When trigonal Al₆As₅Sb (space group P3m1) (under biaxial strain of +1% in the (0001) plane) is calculated with DFT (PBE), the V/N is 25.0 Å³ per atom.
When tetragonal silver hafnium antimonide (AgHf₂Sb₃) (space group P4̄m2) is calculated with DFT (r2SCAN), the V/N is 22.8 Å³ per atom.
We ran DFT (PBE) on cubic tin nitride (Sn₃N₄) (space group I4̄3d) and found that its V/N is 15.4 Å³ per atom.
When monoclinic sodium chromium oxide (NaCrO₂) (space group C2/m) (under biaxial strain of -4.5% in the (001) plane) is calculated with revTPSS, the V/N is 9.6 Å³ per atom.
We ran DFT (PBE) on monoclinic scandium indium aluminum nitride (Sc₃In₂AlN₆) (space group C2/m) and found that its V/N is 11.5 Å³ per atom.
We ran PET-MAD-S 1.6+D3(BJ) (machine-learned potential) on ZrPtS4 (space group P2/m) (+3% uniaxial strain along [010]) and found that its V/N is 21.1 Å³ per atom.
When CdS (F-43m) is measured, the volume is 24.81 Å³/atom (diffraction). We ran DFT (r2SCAN) on hexagonal cadmium sulfide (CdS) (space group P6₃mc) and found that its V/N is 25.5 Å³ per atom.
We ran DFT (PBE) on Al4P3As (space group P-4m2) (+1.5% biaxial strain in the (001) plane) and found that its V/N is 21.8 Å³ per atom.